Computed values

monoclinic zirconium(IV) oxide(001) (P21/c), slab thickness = 7.8 Å; HSE06@PBE; calculated band gap 5.82 eV [experiment: bulk ZrO2 (P21/c): band gap = 5.5 eV]
Cd2AlGa3Se8 (C2); r²SCAN; hole mass (harmonic mean over directions) 0.399 m_e; energy of mixing from CdGa2Se4 and CdAl2Se4 in the I-4 structure 0.553 meV/atom